Simulation summary

According to DFT (r2SCAN), ZnAl₂GeN₄ (space group Pc) has a D_calc of 4.74 g/cm^3, an energy above the lowest-energy combination of other phases of 5 meV atom⁻¹ and an atomization energy per atom of 4.94 eV atom⁻¹.

When MgGeO3 (phase not stated) is measured, the refractive index is 1.759 (at 589 nm, greatest principal value). At the HSE06, of the electrons alone, at long wavelengths level, ilmenite-type MgGeO3 (space group R-3) shows a refraction index of 1.814 and a birefringence Δn of 0.076.

At the DFT (r2SCAN) level, Ca₇MgTa₃₂O₈₈ (space group P312) (spin-restricted) shows an average volume per atom of 13 Å^3/atom.

At the r2SCAN+rVV10 level, Sr₂GaSnN (space group P2₁/m) shows a heat of formation of -0.8 eV atom⁻¹.

At the DFT (r2SCAN) level, BaSc₂F₈ (space group C2/m) shows a weighted surface energy γ̄ (Wulff shape) of 0.487 J/m2, a fraction of the Wulff shape covered by the predominant {hkl} family of 26 %, an equilibrium morphology flatness of 1.07, an elongation ratio of the Wulff shape of 1.21, an ECS sphericity of 0.93 and a ΔEf (5 nm particle) of -4.204 eV atom⁻¹.

According to DFT (LDA), interstitial Co in Pt2Ge5 (space group C2/c) has a binding energy of a single interstitial Co atom of 0.01 eV, a lattice volume expansion due to a single cobalt interstitial of 8.1 Å3 and a difference in total cell magnetic moment (with minus without one interstitial Co atom) of 0.00 μB.

At the DFT (r2SCAN) level, Li₃Ta₁₂O₃₁ (space group Pm) shows a calculated E_gap of 0.0 eV.

As measured, HfGe2 (Cmcm) has a volume of 18.03 Å³/atom (diffraction). According to DFT (r2SCAN), HfGe2 (space group Cmcm) has an average volume per atom of 18 Å^3/atom.

According to DFT (r2SCAN), PtAlO₂ (space group R3̄m) has a calculated E_gap of 0.0 eV.

According to hybrid DFT (HSE06), TlLa₂CuW₄O₁₆ (space group P1) has an average volume per atom of 14 Å^3/atom.

At the the study of a defect in HSE06 (with r2SCAN+rVV10's lattice and size correction) level, a Fᵢ center in Ag₃InGa₂Se₆ (space group I4̄) shows a donor level below the CBM (HSE06) of 1.01 eV, a HSE06 acceptor ionisation energy of the defect, measured from the top of the valence band of 0.29 eV and a deepest defect energy level above the VBM or below the CBM, whichever is closer (DFT-HSE06) of 0.29 eV.

According to r2SCAN+U, tetragonal SrCuO₂ has a shear modulus μ of 74 GPa and a tensile modulus of 185 GPa.

At the HSE06, as a correction to r2SCAN+rVV10 level, the YSbSe₃(001) surface (space group Pnma) shows a HSE06 ionization potential of the most stable surface of 5.72 eV and an EA (HSE06) of 4.42 eV.

At the DFT (r2SCAN) level, Ta2WRu (space group Fm-3m) shows a calculated E_gap of 0.0 eV.

At the hybrid DFT (HSE06) level, spinel CoRh₂O₄ shows a calculated minimum direct band gap of 2.74 eV, a D_calc of 7.12 g/cm^3 and an energy above the lowest-energy combination of other phases of -93 meV atom⁻¹.

At the DFT (r2SCAN) level, NiGaSn (space group Cmce) shows an incompressibility of 110 GPa.

According to hybrid DFT (HSE06), AgHg₂BS₄ (space group Pmn2₁) has a calculated minimum direct band gap of 1.66 eV, a calculated band gap in the presence of spin-orbit coupling of 1.65 eV, a D_calc of 6.45 g/cm^3 and an energy above the lowest-energy combination of other phases of 24 meV atom⁻¹.

According to DFT-PBEsol, the HfGe(210) surface (space group Pnma) has a work function Φ of 4.2 eV.

At the DFT (r2SCAN) level, Ba2NbVO6 (space group I4/mmm) shows a heat of formation of -3.1 eV atom⁻¹.

According to RPBE, the Ir₂Al₃(110) surface (space group I4/mmm) has a RPBE adsorption energy of C of 2.92 eV, a RPBE adsorption energy of CH₃ of 0.95 eV and a difference in adsorption energy (C minus CH₃) calculated with the RPBE functional of 1.97 eV.

According to a fit to the RPA's screening (on r2SCAN's bands), Sr₂Mg(BO₃)₂ (space group C2/m) has a range-separation parameter of the model dielectric function of 1.47 Å⁻¹.

According to HSE06+D3, Mg₂SbN₃ (space group Cmcm) has a calculated E_gap of 2.8 eV.

At the DFT (r2SCAN) level, Ta₄GaSi (space group P4/mcc) shows a D_calc of 13.88 g/cm^3, an energy above the lowest-energy combination of other phases of 10 meV atom⁻¹, an atomization energy per atom of 7.02 eV atom⁻¹ and a N(EF) of 0.54 per eV per atom.

According to r2SCAN+rVV10, Rh₃TlPbSe₂ (space group R3̄m) has a D_calc of 10.71 g/cm^3, an energy above the lowest-energy combination of other phases of -28 meV atom⁻¹, an atomization energy per atom of 4.43 eV atom⁻¹ and a N(EF) of 0.07 per eV per atom.